Computed values

GeSi$_{5}$N$_{8}$ (space group #166) (+0.75% biaxial strain in the (0001) plane) was studied in DFT-PBEsol (remark: without LO-TO splitting), where its maximum zone-center phonon frequency (no LO-TO splitting) equals 909 cm⁻¹.

Within DFT-r2SCAN, Pb$_{2}$HfTiO$_{6}$ (lead hafnium titanium oxide) (space group #99) (remark: doubtful: it includes the strain energy of another functional's geometry) is found to have a formation energy from the elements of -2.7 eV per atom.

MgHfO$_{3}$ (magnesium hafnate) (space group #160) was studied in DFT-PBE (remark: doubtful), where its formation energy from the elements equals -2.9 eV per atom.

Within BLYP, InGaAl2O6 (space group R3) is found to have a theoretical band gap of 3.1 eV.

the Pd-Au-Sn compound Pd$_{3}$Au$_{3}$Sn$_{2}$ (space group #25) was studied in DFT-r2SCAN, where its lattice constant a equals 4.695 Å, its cell parameter along the b axis equals 5.957 Å, its c equals 4.979 Å, its theoretical density equals 13.68 g/cm^3, its mean NN distance equals 2.836 Å and its shortest Au–X distance (X in the first shell) equals 2.816 Å.

Li2CoCrO4 (space group Imma) was studied in DFT-r2SCAN, where its total magnetic moment per atom equals 0.0 Bohr magnetons per atom.

Al3GaP4 (space group Cm) (+1.2% uniaxial strain along [010]) was studied in GFN1-xTB (tight binding), where its E(ε) − E(0) equals 0.973 meV per atom and its tension-positive uniaxial stress equals 1.170 GPa.

AlIn$_{3}$P$_{2}$As$_{2}$ (space group #25) (+3% biaxial strain in the (001) plane) was studied in PET-OMat-S (machine-learned potential), where its E(ε) − E(0) equals 11.67 meV per atom and its average of the two in-plane principal stresses (tension taken as positive) equals 2.300 GPa.

cubic perovskite cesium manganese fluoride was studied in DFT-PBEsol, where its largest single-site spin moment (m$_{max}$) equals 4.161 μB. As measured, CsMnF3 (Pm-3m) has an ordered moment of 4.77 μB (for Mn, 10 K, neutron powder diffraction).

Within DFT-PBE, NbSn$_{3}$Te$_{8}$ (niobium tin telluride) (space group #187) is found to have an average DOS within approximately ±0.4 eV of the Fermi level of 0.619 states/eV per atom.

Within DFT-PBE, SbAlNAs (space group #156) (on the lattice of GaAlNAs) is found to have an average DOS within approximately ±0.2 eV of the Fermi level of 0.161 states/eV per atom and a Fermi velocity averaged over the Fermi surface of 6.565 10⁵ m/s.

Within DFT-PBE, VCo$_{2}$Ge (vanadium cobalt germanide) (space group #225) is found to have a theoretical density of 8.350 g/cm^3, a mean NN distance of 2.498 Å, a lattice constant a of 5.770 Å and a ⟨d⟩ from the V site to its 8 NNs of 2.498 Å.

Mg3Zn2CdO6 (space group Pm) (-0.8% uniaxial strain along [010]) was studied in DFT-PBEsol, where its E(ε) − E(0) equals 0.289 meV per atom and its tension-positive uniaxial stress equals -0.840 GPa.

Within DFT-PBE, the Co-Ni-Cu compound CoNi$_{4}$Cu$_{5}$ (space group #187) (remark: doubtful) is found to have an average volume per atom of 11 Å³ per atom.

A two-dimensional structure of BiSb$_{5}$Se$_{9}$ (+0.8% uniaxial strain in its plane, at right angles to a shortest lattice vector) was studied in PET-OMAD-S (machine-learned potential), where its E(ε) − E(0) equals 0.261 meV per atom and its 2D uniaxial stress σ (positive in tension) equals 0.363 N/m.

Within DFT-PBEsol, AlTi$_{4}$GeC$_{2}$ (space group #187) (+1.2% biaxial strain in the (0001) plane) is found to have a theoretical band gap of 0.0 eV.